Crystal & Space group & Case & Method & Volume [Å³/atom] & expt. \\
\hline
orthorhombic Hf$_{2}$Si$_{3}$Ge & #38 & - & r²SCAN & 16.6 & - \\
tetragonal VCr$_{2}$CoRh$_{4}$ & #139 & 6 GPa & SevenNet-0 (machine-learned potential) & 12.9 & - \\
tetragonal NbAu & #123 & (001) biaxial strain, ε = +2% & PET-OMat-S (machine-learned potential) & 18.1 & - \\
RbKS & Pnma & - & DFT-LDA & 29.7 & - \\
monoclinic SrCaPt$_{2}$O$_{6}$ & #12 & - & GGA-PBEsol & 11.8 & - \\
monoclinic C$_{10}$H$_{10}$Cl$_{4}$N$_{2}$Pt & #12 & 3 GPa & r2SCAN+D3(BJ) & 10.3 & C10H10Cl4N2Pt (C2/m) at ambient pressure: volume 11.74 Å³/atom (173 K, diffraction) \\
rhombohedral Ca$_{4}$As$_{2}$ClI & #160 & ordered R3m structure with 20% unlike-atom pairs & MACE-MPA-0 (machine-learned potential) & 30.5 & - \\
pyrite iridium oxide & - & 20 GPa & PET-OMat-S (machine-learned potential) & 9.4 & IrO2 (P42/mnm) at ambient pressure: volume 10.68 Å³/atom (diffraction) \\